hybrid DFT (HSE06) predicts that Ga3LaMg4 in P4/mmm has an elastic constant C33 of 101.5 GPa, an elastic constant C44 of 38.89 GPa, a Poisson's ratio (Hill average) of 0.214, a longitudinal speed of sound in a polycrystal of 5.000 km/s, a transverse speed of sound in a polycrystal of 3.015 km/s and an elastic Debye temperature of 350.1 K.
hybrid DFT (HSE06) gives Be2CuGaTe4 in I-42m an elastic constant C33 of 88.72 GPa, an elastic constant C44 of 43.40 GPa, a Poisson's ratio (Hill average) of 0.247, a longitudinal speed of sound in a polycrystal of 4.271 km/s, a transverse speed of sound in a polycrystal of 2.477 km/s and an elastic Debye temperature of 280.5 K.
DFT (PBEsol) predicts that CGa2Hf6 in P4/mmm has an elastic constant C33 of 193.1 GPa, an elastic constant C44 of 74.60 GPa, a Poisson's ratio (Hill average) of 0.273, a longitudinal speed of sound in a polycrystal of 4.319 km/s, a transverse speed of sound in a polycrystal of 2.414 km/s and an elastic Debye temperature of 304.5 K.
DFT (PBEsol) predicts that SnZr2 in P4/nmm (cell parameters taken from Zr2Ge) has an elastic constant C33 of 342.2 GPa, an elastic constant C44 of 52.22 GPa and a Poisson's ratio (Hill average) of 0.392.
DFT (PBEsol) gives manganese distannide in I4/mmm (remark: not the ground state) an elastic constant C33 of 62.25 GPa, an elastic constant C44 of -27.94 GPa and a largest spin moment on one atom of 3.420 μB. Experiment gives MnSn2 (I4/mcm) an ordered moment of 2.33 μB (for Mn, neutron diffraction).
DFT (PBEsol) predicts that Pd6S in R-3m has an elastic constant C33 of 305.3 GPa, an elastic constant C44 of 21.76 GPa, a Poisson's ratio (Hill average) of 0.450, a longitudinal speed of sound in a polycrystal of 4.386 km/s, a transverse speed of sound in a polycrystal of 1.329 km/s and an elastic Debye temperature of 184.9 K.
DFT (PBEsol) gives Al3CoNb2 in R-3m an elastic constant C33 of 304.4 GPa, an elastic constant C44 of 109.6 GPa, a Poisson's ratio (Hill average) of 0.241, a longitudinal speed of sound in a polycrystal of 7.119 km/s, a transverse speed of sound in a polycrystal of 4.156 km/s and an elastic Debye temperature of 562.3 K.
SG4 gives AgAlTi in P63/mmc an elastic constant C33 of 177.0 GPa, an elastic constant C44 of 51.77 GPa, a Poisson's ratio (Hill average) of 0.286, a longitudinal speed of sound in a polycrystal of 5.693 km/s, a transverse speed of sound in a polycrystal of 3.114 km/s and an elastic Debye temperature of 408.7 K.
DFT (r2SCAN) predicts that cesium tetrafluoromanganate(II) in I4/mmm (remark: not the ground state) has an elastic constant C33 of 58.82 GPa, an elastic constant C44 of 9.52 GPa, a largest spin moment on one atom of 4.404 μB, a Poisson's ratio (Hill average) of 0.319, a longitudinal speed of sound in a polycrystal of 3.504 km/s and a transverse speed of sound in a polycrystal of 1.805 km/s.
DFT (r2SCAN) gives B6BiP3Sb2 in P3m1 an elastic constant C33 of 313.4 GPa, an elastic constant C44 of 94.08 GPa, a Poisson's ratio (Hill average) of 0.174, a longitudinal speed of sound in a polycrystal of 6.807 km/s, a transverse speed of sound in a polycrystal of 4.274 km/s and an elastic Debye temperature of 565.3 K.
DFT (r2SCAN) gives Sc2Rh4ZnAl in R-3m (on the lattice of Sc2Rh4ZnSn) an elastic constant C33 of 225.7 GPa, an elastic constant C44 of 67.56 GPa, a Poisson's ratio (Hill average) of 0.289, a longitudinal speed of sound in a polycrystal of 5.345 km/s, a transverse speed of sound in a polycrystal of 2.913 km/s and an elastic Debye temperature of 387.6 K.
DFT (PBEsol) predicts that AlGaNi6Si4 in P6/mmm has an elastic constant C33 of 359.8 GPa, an elastic constant C44 of 74.81 GPa, a Poisson's ratio (Hill average) of 0.283, a longitudinal speed of sound in a polycrystal of 6.960 km/s, a transverse speed of sound in a polycrystal of 3.825 km/s and an elastic Debye temperature of 542.3 K.
DFT (r2SCAN) predicts that Ag2MgPd4Zn in P4/mmm has an elastic constant C33 of 147.0 GPa, an elastic constant C44 of 71.93 GPa, a Poisson's ratio (Hill average) of 0.364, a longitudinal speed of sound in a polycrystal of 4.341 km/s, a transverse speed of sound in a polycrystal of 2.006 km/s and an elastic Debye temperature of 270.9 K.
DFT-LDA gives Ca2ZnO3 in P-3m1 an elastic constant C33 of 253.7 GPa, an elastic constant C44 of 75.62 GPa, a Poisson's ratio (Hill average) of 0.307, a longitudinal speed of sound in a polycrystal of 7.212 km/s, a transverse speed of sound in a polycrystal of 3.805 km/s and an elastic Debye temperature of 558.1 K.
HISS predicts that Cd2SeTe in P3m1 has an elastic constant C33 of 81.65 GPa, an elastic constant C44 of 13.89 GPa, a Poisson's ratio (Hill average) of 0.346, a longitudinal speed of sound in a polycrystal of 3.497 km/s, a transverse speed of sound in a polycrystal of 1.697 km/s and an elastic Debye temperature of 179.7 K.
DFT (PBEsol) gives B4CrNb4Os in P4/m an elastic constant C33 of 413.9 GPa, an elastic constant C44 of 227.6 GPa, a Poisson's ratio (Hill average) of 0.243, a longitudinal speed of sound in a polycrystal of 7.492 km/s, a transverse speed of sound in a polycrystal of 4.367 km/s and an elastic Debye temperature of 639.8 K.
DFT (r2SCAN) predicts that K2NaZnF6 in I4/m (remark: doubtful) has an elastic constant C33 of 90.26 GPa, an elastic constant C44 of 19.14 GPa, a Poisson's ratio (Hill average) of 0.302, a longitudinal speed of sound in a polycrystal of 4.935 km/s, a transverse speed of sound in a polycrystal of 2.629 km/s and an elastic Debye temperature of 362.3 K.
DFT (PBEsol) gives Ba4RhAg3 in R-3m an elastic constant C33 of 58.04 GPa, an elastic constant C44 of 12.76 GPa, a Poisson's ratio (Hill average) of 0.344, a longitudinal speed of sound in a polycrystal of 2.650 km/s, a transverse speed of sound in a polycrystal of 1.293 km/s and an elastic Debye temperature of 139.6 K.
DFT (r2SCAN) predicts that NiCo3Al4 in P4/mmm has an elastic constant C33 of 213.4 GPa, an elastic constant C44 of 158.0 GPa, a Poisson's ratio (Hill average) of 0.293, a longitudinal speed of sound in a polycrystal of 7.096 km/s, a transverse speed of sound in a polycrystal of 3.836 km/s and an elastic Debye temperature of 567.0 K.
DFT (r2SCAN) gives CaIn2O6Sn in R-3 an elastic constant C33 of 113.9 GPa, an elastic constant C44 of 39.06 GPa, a Poisson's ratio (Hill average) of 0.263, a longitudinal speed of sound in a polycrystal of 5.665 km/s, a transverse speed of sound in a polycrystal of 3.212 km/s and an elastic Debye temperature of 436.6 K.
hybrid DFT (HSE06) predicts that Ba4Mg3Cd in P4/mmm has an elastic constant C33 of 28.99 GPa, an elastic constant C44 of 17.50 GPa, a Poisson's ratio (Hill average) of 0.194, a longitudinal speed of sound in a polycrystal of 3.062 km/s, a transverse speed of sound in a polycrystal of 1.887 km/s and an elastic Debye temperature of 179.2 K.
hybrid DFT (HSE06) gives GeRh4TiZn2 in P4/mmm an elastic constant C33 of 285.2 GPa, an elastic constant C44 of 95.48 GPa, a Poisson's ratio (Hill average) of 0.322, a longitudinal speed of sound in a polycrystal of 5.714 km/s, a transverse speed of sound in a polycrystal of 2.930 km/s and an elastic Debye temperature of 410.0 K.
hybrid DFT (HSE06) gives Mo6SiSn in P4/mmm an elastic constant C33 of 310.3 GPa, an elastic constant C44 of 112.7 GPa, a Poisson's ratio (Hill average) of 0.364, a longitudinal speed of sound in a polycrystal of 5.952 km/s, a transverse speed of sound in a polycrystal of 2.751 km/s and an elastic Debye temperature of 370.3 K.
DFT (PBEsol) gives ZrAuGa in P63/mmc an elastic constant C33 of 156.6 GPa, an elastic constant C44 of 55.11 GPa, a Poisson's ratio (Hill average) of 0.305, a longitudinal speed of sound in a polycrystal of 4.476 km/s, a transverse speed of sound in a polycrystal of 2.369 km/s and an elastic Debye temperature of 302.5 K.
DFT (PBEsol) gives GePt3Sc in P4mm an elastic constant C33 of 237.0 GPa, an elastic constant C44 of 23.97 GPa, a Poisson's ratio (Hill average) of 0.350, a longitudinal speed of sound in a polycrystal of 3.989 km/s, a transverse speed of sound in a polycrystal of 1.914 km/s and an elastic Debye temperature of 245.2 K.
DFT (PBEsol) gives Mo2Nb3Ru2 in R-3m an elastic constant C33 of 367.2 GPa, an elastic constant C44 of 103.7 GPa, a Poisson's ratio (Hill average) of 0.323, a longitudinal speed of sound in a polycrystal of 6.094 km/s, a transverse speed of sound in a polycrystal of 3.114 km/s and an elastic Debye temperature of 415.7 K.
DFT (PBEsol) gives La2S2Te in P-3m1 an elastic constant C33 of 77.49 GPa, an elastic constant C44 of 35.21 GPa, a Poisson's ratio (Hill average) of 0.316, a longitudinal speed of sound in a polycrystal of 4.139 km/s, a transverse speed of sound in a polycrystal of 2.147 km/s and an elastic Debye temperature of 232.6 K.
hybrid DFT (HSE06) predicts that CrMo2N4Ti in P-3m1 has an elastic constant C33 of 792.8 GPa, an elastic constant C44 of 226.0 GPa, a Poisson's ratio (Hill average) of 0.221, a longitudinal speed of sound in a polycrystal of 9.097 km/s, a transverse speed of sound in a polycrystal of 5.446 km/s and an elastic Debye temperature of 852.5 K.
DFT-LDA gives Cd2Cl2Te in P-3m1 an elastic constant C33 of 44.44 GPa, an elastic constant C44 of 19.23 GPa, a Poisson's ratio (Hill average) of 0.310, a longitudinal speed of sound in a polycrystal of 3.376 km/s, a transverse speed of sound in a polycrystal of 1.772 km/s and an elastic Debye temperature of 203.3 K.
DFT (PBEsol) predicts that Sc4PtAu2Ga in R-3m (on the lattice of Sc4PtCu2Ga) has an elastic constant C33 of 259.1 GPa, an elastic constant C44 of 42.14 GPa, a Poisson's ratio (Hill average) of 0.361, a longitudinal speed of sound in a polycrystal of 4.627 km/s, a transverse speed of sound in a polycrystal of 2.155 km/s and an elastic Debye temperature of 280.2 K.
DFT (r2SCAN) gives InW3 in P4/mmm an elastic constant C33 of 259.3 GPa, an elastic constant C44 of 128.4 GPa, a Poisson's ratio (Hill average) of 0.306, a longitudinal speed of sound in a polycrystal of 4.482 km/s, a transverse speed of sound in a polycrystal of 2.370 km/s and an elastic Debye temperature of 306.1 K.
DFT (r2SCAN) predicts that SrAg2Al3 in P6/mmm has an elastic constant C33 of 160.5 GPa, an elastic constant C44 of 53.82 GPa, a Poisson's ratio (Hill average) of 0.229, a longitudinal speed of sound in a polycrystal of 5.204 km/s, a transverse speed of sound in a polycrystal of 3.086 km/s and an elastic Debye temperature of 373.9 K.